DFT results

InAlP2 (Cm) by HSE06@PBE -> theoretical smallest direct gap 2.375 eV; vs observed: In0.5Al0.5P (zincblende random alloy, F-43m): smallest direct gap 2.6 eV (film, low-temperature optical absorption)
Li3Sn2Bi2 (C2/m) by PET-MAD-S 1.6 (machine-learned potential) (remark: without LO-TO splitting) -> highest zone-center phonon frequency 350 cm-1
S₂Sn, nanosheet by rev-vdW-DF2 -> electron affinity 6.09 eV
GeNa₆S (P6̄m2) by PET-OMat-S (machine-learned potential) -> formation energy -0.35 eV/atom
ZrO2 (P42/nmc), +0.75% biaxial strain in the (110) plane by DFT (PBEsol) -> theoretical smallest direct gap 4.085 eV; vs observed: ZrO2 (tetragonal, P42/nmc): smallest direct gap 5.87 eV (film, nanostructure, 5 nm layers in Al2O3 nanolaminate, Al2O3 absorption subtracted, optical transmission and reflection)
GeO₈SiZr₂ (I4̄), uniaxial strain ∥ [100]: -2% by DFT-LDA (remark: doubtful) -> mean electron effective mass 1.60 m_e
BiNbO₆Pb₂ (Amm2), uniaxial strain ∥ [001]: +2% by DFT (PBE) -> volume 18.4 Å³/atom
Mg₄O₆SnZn (P2/m), pressure: 2 GPa by DFT (PBEsol) -> mean electron effective mass 0.52 m_e
GeSn (P3̄m1) by DFT-LDA -> formation energy 0.12 eV/atom
C54 TiSi2 (Fddd), +1% biaxial strain in the (001) plane by MACE-MPA-0 (machine-learned potential) -> energy relative to the unstrained cell 2.300 meV/atom, mean in-plane stress, positive in tension 2.621 GPa
N₃Nb₂Ta (Cm), ε_biax = +3% in the (001) plane by DFT (PBE) -> volume 11.4 Å³/atom
Bi₂GeTe₄, nanosheet by r2SCAN meta-GGA -> theoretical smallest direct gap 0.856 eV
Sc2Ge3S6 (R3m) by DFT-LDA -> volume 19.1 Å³/atom
InO₇VY₂ (Cm) by DFT (PBEsol) -> volume 15.3 Å³/atom
GeS₂Se₂Sn, nanosheet by r2SCAN meta-GGA -> lattice constant a 3.634 Å, lattice constant b 6.297 Å, mean distance to the nearest neighbour 2.518 Å, height between the outermost atoms 3.167 Å, shortest distance from Ge to its first shell of neighbours 2.481 Å, longest distance from Ge to its first shell of neighbours 2.551 Å
AlIn₂O₆Sc (R3) by SevenNet-l3i5 (machine-learned potential) -> shear modulus (Hill average) 72.13 GPa, Young's modulus (Hill average) 189.6 GPa, elastic constant C11 296.0 GPa, elastic constant C12 152.1 GPa, elastic constant C13 106.5 GPa, elastic constant C33 234.7 GPa
GaO₆ScY₂ (R3) by DFT (PBEsol) -> theoretical band gap 4.15 eV
Fe₄TiZr (P3̄m1) by DFT (PBE) -> formation energy -0.27 eV/atom
PbSrHf2O6 (Pmm2) by DFT (PBE) -> theoretical band gap 3.33 eV
AlBi₂Ga (P4̄m2) by MACE-MPA-0 (machine-learned potential) (remark: without LO-TO splitting) -> highest zone-center phonon frequency 253 cm-1
GaInN₄Sc₂ (Cmmm) by GW (G₀W₀@PBE) -> theoretical band gap 0.76 eV
Al₂As₂GaP (P3m1), ε_biax = +1.5% in the (0001) plane by rSCAN -> theoretical smallest direct gap 1.402 eV
α-Ga₂O₃ (R3̄c) by PBE+D3(BJ) -> theoretical smallest direct gap 2.568 eV; vs observed: smallest direct gap 5.3 eV (α (corundum))
Al₄GaSb₅ (Cm), ε_biax = +2.4% in the (100) plane by DFT (PBE) -> longest distance from Sb to its first shell of neighbours 2.746 Å, strain normal to the (100) plane -1.423 %